Computed values

compound & symmetry & system & method & volume [Å³/atom] & lab value \\
\hline
rock-salt hafnium carbide & - & - & SevenNet-0 (machine-learned potential) & 12.6 & - \\
cubic aluminum nitride & F-43m & (111) biaxial strain, ε = +2% & MEAM (force field) & 10.6 & unstrained AlN (P63mc): volume 10.43 Å³/atom (diffraction) \\
Pd-Ni compound PdNi$_{6}$ & R-3 & - & PBE & 11.6 & - \\
mercury zinc sulfide HgZn$_{4}$S$_{5}$ & I-4m2 & - & Stillinger-Weber (force field) & 20.8 & - \\
Co4Fe2AlGe & P4/nmm & - & PET-OMat-S (machine-learned potential) & 11.7 & - \\
titanium molybdenum silicide TiMoSi$_{2}$ & Pmc2$_{1}$ & (100) biaxial strain, ε = +2.25% & optB88-vdW & 14.7 & - \\
CoPt & Pm-3m & - & MACE-MPA-0 (machine-learned potential) & 13.7 & CoPt (P4/mmm): volume 13.34 Å³/atom (diffraction) \\
Nb$_{2}$CN & Pmm2 & - & PBEsol & 10.8 & - \\
In4Ga2N3As3 & Cm & - & PET-OMAD-S (machine-learned potential) & 19.5 & - \\
hexagonal Li3Sb & P63/mmc & - & PBE & 19.8 & volume 19.88 Å³/atom (diffraction) \\
SnGeO$_{2}$ & P4/nmm & (001) biaxial strain, ε = +1.6% & LDA & 15.0 & - \\
MoWS$_{2}$Se$_{2}$ & P3m1 & - & GFN1-xTB (tight binding) & 18.3 & - \\
rammelsbergite (nickel diarsenide) & Pnnm & (001) biaxial strain, ε = +1.6% & rev-vdW-DF2 & 17.1 & unstrained NiAs2 (Pnnm): volume 16.29 Å³/atom (diffraction) \\
MgPb$_{2}$S$_{2}$Se & P3m1 & - & PBE+U & 24.8 & - \\
rubidium zinc arsenide RbZn$_{4}$As$_{3}$ & P4/mmm & - & PET-OMat-S (machine-learned potential) & 23.5 & volume 22.52 Å³/atom (200 K, diffraction) \\
strontium lanthanum tantalum oxide Sr$_{2}$LaTaO$_{6}$ & P4/mmm & - & r2SCAN & 16.2 & - \\
ScSb$_{3}$Se$_{4}$Te$_{2}$ & R3m & - & PBE+D3(BJ) & 27.1 & - \\
cobalt nickel silicide CoNiSi$_{4}$ & C2/m & - & PBE & 13.0 & - \\
CsCl-type RhMn & - & (001) biaxial strain, ε = +2% & r2SCAN & 14.3 & unstrained RhMn (Pm-3m): volume 14.20 Å³/atom (diffraction) \\
zinc tin oxide ZnSnO$_{2}$ & Pm & P = 8 GPa & r2SCAN & 13.3 & - \\
σ-AlTa$_{2}$ & P4$_{2}$/mnm & - & r²SCAN+SOC & 17.0 & - \\
MgIn3 & Pm-3m & - & PBEsol & 23.6 & - \\
Sn6C5Ge & P3m1 & at 8 GPa & LDA & 16.2 & - \\
δ-hafnium nitride & - & - & PBEsol & 11.4 & volume 11.53 Å³/atom (diffraction) \\